formula & space group & case & functional & remark & result & measured \\
\hline
Fe3Al2Si3 & P-1 & - & DFT (LDA) & - & theoretical minimum direct band gap 0.195 eV & band gap = 0.18 eV (polycrystal, Arrhenius plot of resistivity) \\
GaAlNAs (11$\bar{2}$0) & P3m1 & 5.3 Å thick layer & DFT (LDA) & - & ionization energy 5.18 eV & - \\
marcasite-type ruthenium diantimonide (010) & - & 13.3 Å thick layer & DFT-PBE & doubtful: it includes the strain energy of another functional's geometry & specific surface energy 1.16 J m-2 & - \\
CoNi$_2$Al$_3$ intermetallic & P$\bar{3}$m1 & - & DFT (r2SCAN) & - & near-Fermi-level density of states (DOS, window half-width ≈ 0.2 eV) 0.640 states/eV per atom & - \\